First-principles data

Task: estimate the HSE06 result for Bi3Al4Sb (#107) (remark: doubtful: it relaxed to a cell whose proportions differ from the given one's by over 8%).
Answer: near-Fermi-level density of states (DOS, window half-width ≈ 0.2 eV) 0.110 states/eV per atom

Task: estimate the r²SCAN+D3(BJ) result for C13H12N2O2 (#2) (biaxially strained by +1.6% in the (001) plane).
Answer: mean atomic volume 9.4 Å³ per atom
As measured, unstrained C13H12N2O2 (P-1) has a volume of 10.06 Å³/atom (298 K, diffraction).

Q: What does vdW-DF3-opt1 give for GaB3N2As2 (#187) (lattice fixed to that of AlB3N2As2)?
A: The near-Fermi-level density of states (DOS, window half-width ≈ 0.2 eV) is 0.271 states/eV per atom.

Task: estimate the r²SCAN+rVV10 result for In8NiSc2 (#123).
Answer: theoretical bandgap energy 0.00 eV

Task: estimate the SevenNet-l3i5 (machine-learned potential) result for Ru3NiGa4 (R-3m) (remark: without LO-TO splitting).
Answer: maximum zone-center phonon frequency (no LO-TO splitting) 215 1/cm

Q: What does vdW-DF3-opt1 give for W3Se3S2Te (Cm) (+6.75% shear strain between [100] and [010])?
A: The theoretical bandgap energy is 0.83 eV.

Task: estimate the PBEsol result for TaAg2LiSe4 (#111).
Answer: lowest optical-branch frequency at the BZ center (negative for an imaginary mode) 40.95 1/cm, mean high-frequency relative permittivity 4.848 and isotropically averaged refractive index n(λ → ∞) 2.202

Task: estimate the r²SCAN result for Al2Ag2NiRhTi2 (#99).
Answer: calculated density 7.251 g/cm3 and average nearest-neighbour interatomic distance 2.586 angstrom

Task: estimate the GW (G0W0 from PBEsol) result for AgCsS3 (#15).
Answer: theoretical bandgap energy 2.75 eV

Task: estimate the HSEsol result for ZnNi2Ti (#123).
Answer: theoretical bandgap energy 0.00 eV

Q: What does SCAN give for Pb3Cd2S3Se2 (#44) (lattice fixed to that of Cd2Hg3S3Se2)?
A: The theoretical bandgap energy is 0.63 eV.

Q: What does r²SCAN give for Cd4CuPd5 (#123) (remark: doubtful)?
A: The near-Fermi-level density of states (DOS, window half-width ≈ 0.2 eV) is 0.268 states/eV per atom.

Q: What does SevenNet-0 (machine-learned potential) give for AgAsSe (P21/m) (remark: doubtful: it relaxed to a cell whose proportions differ from the given one's by over 8%)?
A: The incompressibility is 46 GPa.

Task: estimate the HSE06 result for Sr2SnH8 (C2/m) (+1% biaxial strain in the (001) plane).
Answer: theoretical direct band gap 3.525 eV, elastic strain energy 0.408 meV per atom and mean in-plane stress σ∥ (positive = tensile) 0.579 GPa

Task: estimate the PBEsol result for AuMn3Nb2 (#194).
Answer: incompressibility 248 GPa

Q: What does PET-MAD-S 1.6 (machine-learned potential) give for Al6In4TiHf (#121)?
A: The elastic stiffness constant C44 is 38.76 GPa, the VRH Poisson's ratio is 0.252, the speed of sound (longitudinal, polycrystalline) is 4.867 km s⁻¹, the polycrystalline transverse sound velocity is 2.803 km s⁻¹ and the θD from elastic constants is 343.9 K.

Task: estimate the HSE06 result for ZnPd (#59).
Answer: polycrystalline transverse sound velocity 1.542 km s⁻¹ and θD from elastic constants 212.6 K

Task: estimate the optPBE-vdW result for Mg2AuAlTe4 (I-42m).
Answer: mean atomic volume 32.8 Å³ per atom

Task: estimate the r²SCAN+D3(BJ) result for CTe2 (#60) (under an applied pressure of 1.5 GPa) (remark: without LO-TO splitting).
Answer: maximum zone-center phonon frequency (no LO-TO splitting) 1125 1/cm

Q: What does optPBE-vdW give for CoMnCaBaO5 (#139) (uniaxially strained by -1% along [001])?
A: The theoretical bandgap energy is 0.00 eV.

Task: estimate the r²SCAN result for MnV5B8 (C2) (-1.5% biaxial strain in the (100) plane).
Answer: near-Fermi-level density of states (DOS, window half-width ≈ 0.4 eV) 0.353 states/eV per atom and electron spin polarization in an energy window around EF 3.69 %

Task: estimate the LDA result for Zn11Mn3 (#71) (biaxially strained by -3% in the (001) plane).
Answer: near-Fermi-level density of states (DOS, window half-width ≈ 0.4 eV) 0.553 states/eV per atom, electron spin polarization in an energy window around EF -21.80 % and maximum atom-resolved spin moment 2.888 μ_B

Task: estimate the r²SCAN result for cubic VSrO3 (#221).
Answer: magnetic moment 0.20 Bohr magnetons per atom

Task: estimate the CHGNet 0.3.0 (machine-learned potential) result for MoCrO6 (#123).
Answer: mean atomic volume 13.3 Å³ per atom

Task: estimate the rVV10 result for Pb4H6Cl10Si4 (#2).
Answer: incompressibility 9 GPa

Q: What does vdW-DF3-opt2 give for SnY4GeSe2 (#10)?
A: The near-Fermi-level density of states (DOS, window half-width ≈ 0.2 eV) is 0.262 states/eV per atom.

Q: What does CHGNet 0.3.0 (machine-learned potential) give for Pb4SnS2Se3 (R-3m) (+2% biaxial strain in the (0001) plane)?
A: The mean atomic volume is 28.6 Å³ per atom.

Q: What does PBEsol+SOC give for MnPd2 (Fmmm)?
A: The magnetic moment is 0.00 Bohr magnetons per atom.

Q: What does r²SCAN+D3(BJ) give for C5H5BrNO4Re (P-1) (at 1 GPa) (remark: without LO-TO splitting)?
A: The maximum zone-center phonon frequency (no LO-TO splitting) is 3362 1/cm.

Q: What does SevenNet-0 (machine-learned potential) give for Y2La2Ge2O (#139)?
A: The elastic stiffness constant C44 is 10.62 GPa, the VRH Poisson's ratio is 0.382, the speed of sound (longitudinal, polycrystalline) is 4.114 km s⁻¹, the polycrystalline transverse sound velocity is 1.797 km s⁻¹ and the θD from elastic constants is 207.3 K.

Q: What does BEEF-vdW give for Mn2Ba3S6 (#139) (alternating spin-up and spin-down (110) planes)?
A: The near-Fermi-level density of states (DOS, window half-width ≈ 0.4 eV) is 0.463 states/eV per atom and the maximum atom-resolved spin moment is 3.309 μ_B.

Q: What does HSE06 give for NaAs3O4Br2 (#38) (lattice fixed to that of NaSb3O4Br2)?
A: The average nearest-neighbour interatomic distance is 2.284 angstrom and the mean bond length between the As site and its 4 nearest neighbours is 2.040 angstrom.